Calculated properties

rhombohedral ScZr$_{4}$Ni$_{5}$Sn$_{5}$ [R3m, No. 160]; DFT (r2SCAN); volume 19 Å³ per atom
monoclinic Cs$_{2}$Sn$_{3}$Sb$_{2}$S$_{10}$ [P2$_{1}$/c, No. 14]; r2SCAN+rVV10; volume 29 Å³ per atom
Ta5Mo [P2/m]; DFT (r2SCAN); volume 18 Å³ per atom
tetragonal Na$_{2}$CaCoO$_{4}$ [I$\bar{4}$, No. 82]; r2SCAN+U; volume 13 Å³ per atom
monoclinic AuH$_{3}$SI$_{3}$ [Pc, No. 7]; r2SCAN+rVV10; volume 25 Å³ per atom
monoclinic TaNi$_{2}$Se$_{2}$S [P2$_{1}$/m, No. 11]; r2SCAN+rVV10; volume 19 Å³ per atom
monoclinic C$_{2}$H$_{10}$Cl$_{2}$N$_{2}$O [P2$_{1}$/c, No. 14]; r2SCAN+rVV10; volume 9 Å³ per atom; vs lab value: volume 9.26 Å³/atom (150 K, diffraction)
orthorhombic Ca(AsF$_{6}$)(BF$_{4}$) [Pnma, No. 62]; DFT (r2SCAN); volume 12 Å³ per atom